formula	space group	system	functional	remark	result	experiment
PtPdGeSi	Pm	-3% uniaxial strain along [100]	PBEsol	-	density of states within about 0.2 eV of the Fermi energy 0.253 states/eV per atom; strain energy per atom 7.390 meV atom⁻¹; uniaxial normal stress (compression negative) -5.062 GPa	-
Mg2TlAlCl8	Cmmm	pressurized to 2 GPa	HSE06@PBE	-	calculated VBM–CBM gap 2.8 eV	-
Mo2Se3Te	P3m1	+1.2% biaxial strain in the (0001) plane	GLLB-SC	-	directionally averaged hole effective mass (harmonic mean) 1.059 m₀	-
K2SeBr6	Fm-3m	-	PET-OMAD-S (machine-learned potential)	-	bulk modulus B0 14 GPa	bulk modulus 16.7 GPa
Sc3AlO6	Cm	-	PBEsol	-	directionally averaged hole effective mass (harmonic mean) 2.334 m₀	-
KLaTe2	R-3m	-1% strain applied along the [1-100] axis	PBE0@PBE	-	calculated direct gap Eg,dir 3.460 eV	-
ScCl	R-3m	-	r2SCAN+D3(BJ)	-	density of states within about 0.2 eV of the Fermi energy 1.623 states/eV per atom; ⟨vF⟩ 1.114 10⁵ m/s	-
ZnSiO3	C2/m	-	LAK	doubtful	directionally averaged hole effective mass (harmonic mean) 1.248 m₀	-
HfZr2MoO8	Pmm2	-	revPBE	-	net magnetic moment μ 0.2 μ_B/atom	-
ordered GaP0.5Sb0.5	P3m1	fixed In2PSb cell	PBEsol	-	lowest q = 0 optical phonon frequency ν_opt (minus sign if imaginary) 60.98 cm-1	-
Cd2SSe	P4/nmm	-	PBEsol	-	cell volume per atom 21 Å³ per atom	-
Nb5SiC6	P31m	-	r2SCAN	-	density of states within about 0.4 eV of the Fermi energy 0.359 states/eV per atom	-
ScTaC2	P63/mmc	fixed ScTaN2 cell	PBEsol	-	density of states within about 0.2 eV of the Fermi energy 0.162 states/eV per atom	-
Sn	P63/mmc	-	PBE	-	Debye temperature ΘD from the average sound velocity 198.6 K	Sn (white, I41/amd): Debye temperature 195 K (calorimetric, low-temperature limit)
Pb2SnTiO6	Amm2	-	SevenNet-0 (machine-learned potential)	-	bulk modulus B0 103 GPa	-
NbW2Mo2Si10	Fmmm	(100) biaxial strain, ε = +0.8%	PBEsol	-	cell volume per atom 14 Å³ per atom	-
wurtzite AlSb	-	-	LDA	-	cell volume per atom 29 Å³ per atom	AlSb (F-43m): volume 28.86 Å³/atom (diffraction)
ordered In0.8Al0.2P0.4Sb0.6	Imm2	(001) biaxial strain, ε = -0.5%	PBEsol	-	strain energy per atom 0.341 meV atom⁻¹; avg. in-plane stress (+ = tension) -0.365 GPa	-
Pb2HfRuO6	Fm-3m	-	PBE	-	net magnetic moment μ 0.2 μ_B/atom	-
SnSi4Ge5	R3m	-0.8% uniaxial strain along [0001]	PBEsol	-	mean transverse normal strain 0.165 %	-
PbSi4C5	I-4	-	PBEsol	without LO-TO splitting	top zone-centre optical mode 808 cm-1	-
4H-SiC	P63mc	-	PBE	without LO-TO splitting	top zone-centre optical mode 894 cm-1	SiC (3C (zinc blende), F-43m): highest zone-centre phonon 797.5 cm⁻¹ (292 K, FTIR reflectance)
CuCo	R-3m	-	vdW-DF-cx	-	density of states within about 0.2 eV of the Fermi energy 1.030 states/eV per atom; ⟨vF⟩ 3.259 10⁵ m/s; degree of spin polarisation around EF -65.01 %; maximum spin magnetic moment on a single atom 1.492 μB	-
YAl3N4	C2/m	-	GLLB-SC	-	directionally averaged hole effective mass (harmonic mean) 0.749 m₀	-
PtNi3Pd2Si2	Pm	-	PBEsol	doubtful: it includes the strain energy of another functional's geometry	heat of formation -0.5 eV per atom	-
Sr2SnS4	Ama2	-2% uniaxial strain along [100]	r2SCAN	-	cell volume per atom 27 Å³ per atom	unstrained Sr2SnS4 (Ama2): volume 26.61 Å³/atom (diffraction)
In4Ga3As7	R3m	R3m ordering, 43% unlike pairs	PBE	-	heat of formation -0.3 eV per atom	-
ordered In1.5Ga0.5O3	R3	-	PBE+D3(BJ)	-	calculated VBM–CBM gap 1.3 eV	-
Si2C3	I-4m2	-1.2% strain applied along the [001] axis	PBEsol	-	average electron effective mass 0.36 m₀	-
delta′-NbN	-	-	PBEsol	-	lattice parameter a 2.959 Å; lattice parameter c 5.506 Å; theoretical density 8.505 g/cc; ⟨dNN⟩ 2.194 Å	a = 2.968, c = 5.549 Å (δ', anti-NiAs type, 298 K); NbN (hexagonal): density 8.4 g/cm³
V6AlP	Pm-3	-	PBE	-	theoretical density 5.721 g/cc; ⟨dNN⟩ 2.376 Å; lattice parameter a 4.726 Å; ⟨d⟩ from the P site to its 12 NNs 2.625 Å	-
ScB5N6	Amm2	fixed AlB5N6 cell	GFN1-xTB (tight binding)	doubtful: it relaxed to a cell whose proportions differ from the given one's by over 8%	directionally averaged hole effective mass (harmonic mean) 4.338 m₀	-